First-principles data

At the DFT (LDA) level, CoPdZn₂N (P4/mmm) shows an atomic volume of 12 Å^3/atom. According to DFT (PBEsol), TiTaNb₂C₂ (P3m1) has an atomic volume of 13 Å^3/atom. According to HISS+SOC, Ga₃AlAsSb₂P (Pm) has an atomic volume of 25 Å^3/atom. At the MS-PBEl level, BaSr₂BPO₃ (P6₃mc) shows an atomic volume of 21 Å^3/atom. At the MS0 level, Ga₂Al₂N₃P (Cmm2) (+0.5% equibiaxial strain in (001)) shows an atomic volume of 13 Å^3/atom. According to PET-OMAD-S (machine-learned potential), Rb₂MgGeTe₄ (I-42m) has an atomic volume of 34 Å^3/atom. According to PET-OMAD-S+D3(BJ) (machine-learned potential), ScBrI₂ (C2/m) has an atomic volume of 32 Å^3/atom. According to DFT (LDA), delafossite YCuO₂ (R-3m) (uniaxial strain ε = +2% along [11-20]) has an atomic volume of 15 Å^3/atom. According to DFT (LDA), InAl₂AsP₂ (P3m1) has an atomic volume of 22 Å^3/atom. At the PET-OMAD-S (machine-learned potential) level, body-centered cubic V (uniaxial strain ε = +1.5% along [111]) shows an atomic volume of 13 Å^3/atom. Experiment gives unstrained V (Im-3m) a volume of 13.88 Å³/atom (diffraction). At the PBE0 level, ferruccite (NaBF₄) (pressure: 1.5 GPa) shows an atomic volume of 12 Å^3/atom. Experimentally, NaBF4 (Cmcm) at ambient pressure has a volume of 12.11 Å³/atom (diffraction). At the B3LYP level, LiGaS₂ (I-42d) shows an atomic volume of 21 Å^3/atom. Experimentally, LiGaS2 (Pna21) has a volume of 19.90 Å³/atom (diffraction). At the rev-vdW-DF2 level, TiRu₂RhAl₂ (P2/m) shows an atomic volume of 14 Å^3/atom. At the DFT (PBEsol) level, Hf4RhZn (P4/mmm) (+1% biaxial strain in the (001) plane) shows an atomic volume of 19 Å^3/atom. According to GFN1-xTB (tight binding), Ti6C3N2 (C2/m) has an atomic volume of 10 Å^3/atom. At the PET-OMat-S (machine-learned potential) level, InAl₄SbAs₄ (Imm2) (+1.5% equibiaxial strain in (001)) shows an atomic volume of 26 Å^3/atom. At the DFT (r2SCAN) level, Mg₄Au₂In (R-3m) shows an atomic volume of 20 Å^3/atom. At the DFT (r2SCAN) level, MgAu₂GeS₂Se₂ (C2) shows an atomic volume of 25 Å^3/atom. According to GFN1-xTB (tight binding), Ge₅Si (Imm2) has an atomic volume of 24 Å^3/atom. At the PET-OMAD-S (machine-learned potential) level, CsRbSi₂H₄ (P1) shows an atomic volume of 25 Å^3/atom. According to DFT (PBEsol), Ti₄GaSiN₂ (P-6m2) has an atomic volume of 12 Å^3/atom. At the hybrid DFT (HSE06) level, Nb4B2SnTe (P-6m2) shows an atomic volume of 16 Å^3/atom. At the r²SCAN+D4 level, HgF (I4/mmm) shows an atomic volume of 18 Å^3/atom. In experiments on it, the volume is 18.25 Å³/atom (diffraction). According to SevenNet-l3i5+D3(BJ) (machine-learned potential), Ba₂YO₃F (P4/nmm) has an atomic volume of 19 Å^3/atom. According to DFT (r2SCAN), Pt₂AuAg₃ (P4/mmm) (pressure: 3 GPa) has an atomic volume of 16 Å^3/atom. At the hybrid DFT (HSE06) level, K4BeBi2 (R-3m) shows an atomic volume of 43 Å^3/atom. At the WC level, MgCu₂SiS₂Se₂ (C2) shows an atomic volume of 20 Å^3/atom. At the r²SCAN+D3(BJ) level, Li₂HfCl₆ (R-3) (uniaxial strain ε = -3% along [11-20]) shows an atomic volume of 22 Å^3/atom. At the r²SCAN+rVV10 level, Ba2Au4AlGaGe2 (C222) shows an atomic volume of 23 Å^3/atom. According to DFT (r2SCAN), beta-NaFeO2-type MgSiN₂ (+0.8% equibiaxial strain in (001)) has an atomic volume of 11 Å^3/atom. At the hybrid DFT (HSE06) level, ZrNi₄Sn (F-43m) shows an atomic volume of 13 Å^3/atom. According to LC-ωPBE, MoS3 (P63) has an atomic volume of 21 Å^3/atom.